Calculations on rock salt lanthanum antimonide with PBE yield a volume of 35.3 Å³/atom. Experiment gives it a volume of 34.17 Å³/atom (diffraction).
With MACE-MPA-0 (machine-learned potential), we obtain for L10 NiCu a ΔEf of 0.05 eV atom⁻¹.
With PBEsol, we obtain for the In_Si defect (next to 4 Si) in ordered Si₀.₆₂₅Ge₀.₃₇₅ [P4̄3m, cubic] (x_In = 20%) (remark: doubtful) a M_tot per cell of 0.305 μB and a highest spin magnetic moment among all atomic sites of 0.026 μB.
Calculations on the B_Si defect in WSiC₂ [R3m, rhombohedral] (1 of 7 replaced) with r2SCAN+SOC yield an electronic density of states near the Fermi level (within about 0.4 eV) of 0.309 states/eV per atom.